* ZnCd₂STe₂ (P3m1, no. 156), Cd(Zn)×, 24-atom host supercell: HSE06@PBE theoretical widest gap near the Fermi level 1.012 eV, theoretical gap between filled and empty levels 1.012 eV
* TiNbO4 (I-4m2), (100) surface, 5.9 Å film: LDA density of states within about 0.2 eV of the Fermi level 0.407 states/eV per atom, spin polarisation near the Fermi level 17.07 %, largest spin moment on one atom 0.242 μB
* ZnNaAs (P4/nmm, no. 129), (100)-oriented surface, 4.1 Å thick: PBEsol mean distance to the nearest neighbour 2.573 Å, distance between the film's outermost nuclei 2.204 Å, shortest distance between two atoms 2.428 Å
* Sr₃Ba (Fm3̄m, no. 225), Va(Ba)×, supercell size: 32 atoms, chemical potential limit: Ba-rich: r²SCAN formation energy 0.90 eV
* C (R3̄m, no. 166), atomically thin sheet, 1L: LDA work function 4.62 eV; vs observed: C (P63/mmc): work function 4.8 eV (film, 7 layers, Kelvin probe force microscopy in ultra-high vacuum)
* Al₈NiCuMo₂ (P4/mmm, no. 123): LDA formation energy -0.25 eV/atom
* ZnGaInO₄ (R3m, no. 160): SevenNet-l3i5 (machine-learned potential) volume 12.2 Å³/atom
* Ga3PSb2 (Imm2): LDA theoretical band gap 0.00 eV
* rhombohedral Bi₂Se₃, atomically thin sheet, 3 monolayers: HSE06 ionization energy 5.81 eV
* HfZrTi2O8 (Pmm2), In substituting for Ti (site 1 of 2), 1 in 4: vdW-DF-cx (remark: doubtful: it includes the strain energy of another functional's geometry) substitution energy 7.22 eV
* Si₂CGe (P3m1, no. 156), Ge(Si)× (4-fold site), 36-atom supercell, referenced to the pure elements: r²SCAN+D3(BJ) (remark: doubtful: it includes the strain energy of another functional's geometry) formation energy 0.56 eV
* SiGeO4 (P1): MACE-MPA-0 (machine-learned potential) formation energy -2.35 eV/atom
* AlMn₈Nb₂Zr (P3m1, no. 156): PBE (remark: doubtful) net magnetic moment 0.09 μB/atom
* TiZrN₂ (R3̄m, no. 166), (112̄0)-oriented surface, 6.3 Å thick: PBE surface energy 2.56 J/m2
* Ni3Al2Sb2 (Cm), (010) surface, 9.8 Å film: PBE density of states within about 0.2 eV of the Fermi level 0.521 states/eV per atom
* KO4I (I41/a), (001) surface, 9.7 Å film: PET-OMat-S (machine-learned potential) surface energy 0.14 J/m2